Computed values

NbTaNa2O6 (#38)
functional: MACE-MPA-0 (machine-learned potential)
remark: without LO-TO splitting
highest zone-center phonon: 883 cm⁻¹

BP, sheet
functional: DFT (PBEsol)
remark: without LO-TO splitting
highest zone-center phonon: 969 cm⁻¹

Al2InP2N (#156)
functional: DFT (PBE)
remark: without LO-TO splitting
highest zone-center phonon: 516 cm⁻¹

GaS, sheet, +2.4% biaxial strain in its plane
functional: RPBE
remark: without LO-TO splitting
highest zone-center phonon: 332 cm⁻¹

PbSi5N8 (F-43m)
functional: PET-OMAD-S (machine-learned potential)
remark: without LO-TO splitting
highest zone-center phonon: 1017 cm⁻¹

HfB (#225), at the lattice parameters of HfC
functional: PET-OMAD-S (machine-learned potential)
remark: without LO-TO splitting
highest zone-center phonon: 577 cm⁻¹

Ag5CuSn6 (P-3m1)
functional: DFT (PBEsol)
remark: without LO-TO splitting
highest zone-center phonon: 210 cm⁻¹

Ga2TeSe (#160), biaxially strained by +2% in the (0001) plane
functional: PBE+D3(BJ)
remark: without LO-TO splitting
highest zone-center phonon: 280 cm⁻¹

antiperovskite La3InN (Pm-3m)
functional: DFT (PBEsol)
remark: without LO-TO splitting
highest zone-center phonon: 313 cm⁻¹

Al3As2Bi (P3m1), on the lattice of Al3As2Sb
functional: DFT (PBE)
remark: without LO-TO splitting
highest zone-center phonon: 359 cm⁻¹

Co2LiO3 (#15)
functional: MACE-MPA-0 (machine-learned potential)
remark: without LO-TO splitting
highest zone-center phonon: 467 cm⁻¹

Sn3S4Se2 (#156)
functional: MACE-MPA-0+D3(BJ) (machine-learned potential)
remark: without LO-TO splitting
highest zone-center phonon: 337 cm⁻¹

2H-InCuO2 (#194), +3.6% [11-20]/[0001] shear strain
functional: DFT (PBE)
remark: without LO-TO splitting
highest zone-center phonon: 675 cm⁻¹
experiment: unstrained InCuO2 (3-layer polytype, R-3m): highest zone-centre phonon 678 cm⁻¹ (powder, Raman)

GaIn2PSb2 (#119), under uniaxial strain of -2% in the [001] direction
functional: PET-OMAD-S (machine-learned potential)
remark: without LO-TO splitting
highest zone-center phonon: 287 cm⁻¹

In3Pt2Li (#160)
functional: PET-OMat-S (machine-learned potential)
remark: without LO-TO splitting
highest zone-center phonon: 258 cm⁻¹

Hf4La2LiNaO12 (#1)
functional: MACE-MPA-0 (machine-learned potential)
remark: without LO-TO splitting
highest zone-center phonon: 765 cm⁻¹

SnHfO4 (#51)
functional: r2SCAN meta-GGA
remark: without LO-TO splitting
highest zone-center phonon: 965 cm⁻¹

Ge3C (#156)
functional: DFT (PBEsol)
remark: without LO-TO splitting
highest zone-center phonon: 659 cm⁻¹

PbAg2 (#225)
functional: EAM (force field)
remark: without LO-TO splitting
highest zone-center phonon: 117 cm⁻¹

NbTaCN (#156), biaxially strained by -1.2% in the (10-10) plane
functional: DFT (PBEsol)
remark: without LO-TO splitting
highest zone-center phonon: 697 cm⁻¹

SnSi7C8 (#156)
functional: DFT (PBEsol)
remark: without LO-TO splitting
highest zone-center phonon: 940 cm⁻¹

MgGeNBi (#156)
functional: DFT (PBEsol)
remark: without LO-TO splitting
highest zone-center phonon: 625 cm⁻¹

Cd4SSeTe2 (#6), biaxially strained by -1.5% in the (001) plane
functional: DFT (PBEsol)
remark: without LO-TO splitting
highest zone-center phonon: 264 cm⁻¹

Ge2Si (P-3m1)
functional: PET-OMAD-S (machine-learned potential)
remark: without LO-TO splitting
highest zone-center phonon: 393 cm⁻¹